First-principles data

At the PBE+D3 level, layered perovskite SRO214 shows an a of 3.854 angstrom and a cell length c of 12.785 angstrom. Experiment gives it a = 3.87, c = 12.74 Å (K2NiF4 type).
At the optB86b-vdW level, barium mercury selenide (BaHgSe2) in Pmc21 shows a computed Eg^dir of 0.89 eV. Measurements on it find a band gap of 1.56 eV (optical diffuse reflectance spectroscopy).
At the r2SCANh level, zinc-blende CdS in F-43m shows a computed band gap Eg of 2.13 eV. In experiments on it, the band gap is 2.4 eV (zincblende, 300 K, direct).
According to optB86b-vdW, YRh2 in Fd-3m has a volume of 17.5 Å^3/atom. Measurements on YRh2 (Fd-3m) find a volume of 17.29 Å³/atom (diffraction).
At the HSEsol level, B20 PdGa shows a Debye temp. of 342 K.
According to rev-vdW-DF2, antifluorite diberyllium carbide has a rigidity modulus μ of the isotropic aggregate of 234 GPa, an effective isotropic Young modulus Y of 508 GPa, a ν (polycrystalline) of 0.0854, an elastic modulus C11 of 577 GPa, an elastic modulus C12 of 17.8 GPa and an elastic modulus C13 of 17.8 GPa. As measured, it has a Young's modulus of 313.81 GPa (293 K) and a Poisson's ratio of 0.1 (ceramic, 298 K, hot pressed, 92% dense, 90-96% pure).
According to BEEF-vdW, SrFe2As2 (strontium iron arsenide) in I4/mmm has a μ_spin(Fe) of 2.33 Bohr magnetons. In the lab, it shows an ordered moment of 0.94 μB (for Fe).
At the SCAN level, intermetallic HoIr in Pm-3m (remark: 4f moments left out) shows a μ_spin(Ir) of 0.11 Bohr magnetons.